Simulation summary

rhombohedral Cd3HgS2Se2 (space group R3m, No. 160), biaxial ε_∥ = +0.8%, (11-20) plane by HSE -> computed band gap 1.1 eV
tetragonal MgZn2HgTe4 (space group I-4, No. 82) by evGW0@r²SCAN -> computed band gap 2.1 eV
AlB2-type tantalum diboride (space group P6/mmm, No. 191), -1.5% [0001] uniaxial strain by GGA-PBEsol -> computed band gap 0.0 eV [measured: unstrained TaB2 (P6/mmm): band gap 0 eV (metallic, no gap)]
Ru3Ag2Cu2 (space group I4mm) by TPSS -> computed band gap 0.0 eV
tetragonal Sr2CuInO3S (space group P4/nmm, No. 129) by HSE -> computed band gap 2.0 eV [measured: band gap 2.29 eV (powder, diffuse reflectance)]
monoclinic ordered Ga0.5Al0.5N (space group Cm, No. 8), biaxially strained by -2.4% in the (001) plane, cell otherwise fixed by LDA -> computed band gap 3.4 eV
tetragonal NaCu2VSe4 (space group P-42m, No. 111) by SCAN -> computed band gap 0.9 eV
monoclinic Ag8InSn2 (space group C2/m, No. 12) by GGA-PBEsol -> computed band gap 0.0 eV
tetragonal Cd2NF (space group I41/amd, No. 141) by HSE -> computed band gap 0.0 eV [measured: Cd2NF (alloy, Fm-3m): optical gap 2.48 eV (298 K, UV-vis diffuse reflectance)]
orthorhombic Mo3SiC (space group Cmcm, No. 63), in the unit cell of Ta3SiC by GGA-PBEsol -> computed band gap 0.0 eV
CoGe4 (space group P3121), on the lattice of RuGe4 by HSE -> computed band gap 0.0 eV
Co2B (space group I4/mcm), -0.5% uniaxial strain along [110] by HSE12s (remark: doubtful: it relaxed to a cell whose proportions differ from the given one's by over 8%) -> computed band gap 0.0 eV [measured: unstrained Co2B (I4/mcm): band gap 0 eV (a metal, no gap)]